DFT results

Within DFT-r2SCAN, Ca₃Ni₂Ge₇ [Cmmm] is found to have a V/N of 18.8 Å3/atom.
Ca₃NH [P3m1] was studied in DFT-r2SCAN, where its V/N equals 20.7 Å3/atom.
Within DFT-r2SCAN, CoF3 [C2/c] is found to have a V/N of 12.0 Å3/atom. In the lab, CoF3 (R-3c) shows a volume of 12.09 Å³/atom (diffraction).
MgNiTc₂O₆ [R3̄] was studied in r2SCAN+U, where its V/N equals 10.6 Å3/atom.